DFT results

With r²SCAN, we obtain for hexagonal WC (P-6m2, No. 187) (+2.4% uniaxial strain parallel to [0001]) a lattice constant a of 2.900 Å, a lattice constant c of 2.904 Å, a density of 15.37 g/cm³, a mean distance to the nearest neighbour of 2.216 Å, a shortest distance from W to its first shell of neighbours of 2.216 Å and a longest distance from W to its first shell of neighbours of 2.216 Å. Experimentally, unstrained WC (P-6m2) has a density of 15.5 g/cm³ (ceramic, typical value). Experimentally, unstrained WC (simple hexagonal, P-6m2) has a = 2.906, c = 2.837 Å (298 K).
Calculations on KScC2O6 (R-3) with PBEsol yield a bulk modulus of 48 GPa.
Calculations on HgSbP (P3m1, No. 156) with HSE06+D3(BJ) yield a calculated band gap of 0.00 eV.
Calculations on GaB2N2P (I-4m2, No. 119) with LDA yield a hole mass (harmonic mean over directions) of 0.335 m_e.
With PBEsol, we obtain for RhAlF6 (R-3, No. 148) (remark: without LO-TO splitting) a top optical phonon of 645 cm⁻¹.
With HSE06, we obtain for monoclinic Cu2GeS3 (uniaxially strained by +1.6% along [001], zero transverse strain) a calculated band gap of 1.15 eV. As measured, unstrained Cu2GeS3 (Cc) has a band gap of 1.59 eV (exciton photoluminescence).
With HSE06+D3(BJ), we obtain for Cu2VS4 (P-42m, No. 111) a lowest optical phonon at the zone centre (negative if imaginary) of 71.83 cm⁻¹.
Calculations on Mo2P3 (P-6m2, No. 187) ((0001) in-plane biaxial strain of +1.5%) with HISS (remark: without LO-TO splitting) yield a top optical phonon of 606 cm⁻¹.
Calculations on 3R-MoSe2 (R3m, No. 160) with MGGAC yield a calculated band gap of 1.04 eV. Experiment gives MoSe2 (3-layer polytype, R3m) an optical gap of 1.4 eV (nanostructure, 2 layers, 4 K, photoluminescence).
Calculations on Zr2NbVN4 (Pmm2, No. 25) with PBEsol yield a calculated band gap of 0.00 eV.
Calculations on half-Heusler HfRhAs (F-43m) with LDA yield an elastic constant C44 of 76.26 GPa, a Poisson's ratio (Hill average) of 0.343, a longitudinal speed of sound in a polycrystal of 4.846 km/s, a transverse speed of sound in a polycrystal of 2.368 km/s and an elastic Debye temperature of 303.5 K.
With HSE06, we obtain for Ba4Si3O10 (I4/mmm, No. 139) a calculated smallest direct gap of 4.090 eV.
Calculations on Mg4SSe2Te (Pmm2, No. 25) with LDA (remark: doubtful) yield a hole mass (harmonic mean over directions) of 0.650 m_e.
With RPA@r²SCAN, we obtain for Al2In (C2/m, No. 12) (remark: doubtful: it includes the strain energy of another functional's geometry) an energy of formation of 0.13 eV per atom.
Calculations on BaEu4Cd (P4/mmm, No. 123) with HSE06 (remark: doubtful: it relaxed to a cell whose proportions differ from the given one's by over 8%) yield a bulk modulus of 13 GPa.
Calculations on HgBr3 (C2) with HSE06 (remark: doubtful: it relaxed to a cell whose proportions differ from the given one's by over 8%) yield a calculated smallest direct gap of 3.247 eV.